Q: What does r2SCAN+rVV10 give for BaLaCuSe3 (Pnma)?
A: The rigidity modulus is 31 GPa and the elastic modulus is 79 GPa.

Q: What does r2SCAN give for the (10-10) CuNi5Si3 surface (P63/mcm, No. 193) (no spin)?
A: The work function Φ is 5.06 eV.

Task: estimate the PBEsol result for the (01-12) MoW7 surface (R-3m, No. 166).
Answer: work function Φ 4.86 eV

Task: estimate the r2SCAN result for BNbNi (Cmcm, No. 63).
Answer: mean atomic volume 11.1 A^3/atom
In experiments on BNbNi (Cmcm), the volume is 11.41 Å³/atom (diffraction).

Q: What does HSE06 give for Bi5NaO8 (P-1, No. 2)?
A: The calculated smallest direct gap is 3.24 eV and the calculated SOC-corrected band gap is 3.19 eV.

Task: estimate the r2SCAN result for the (111) fcc Ca surface (Fm-3m, No. 225).
Answer: r2SCAN energy change on adsorption of NH3 without dissociation -0.72 eV

Task: estimate the vdW-DF-cx result for AlGeTe (R-3m, No. 166).
Answer: net spin moment 0.00 μB/atom

Q: What does r2SCAN give for MgInGaS4 (I-4)?
A: The net spin moment is 0.00 μB/atom.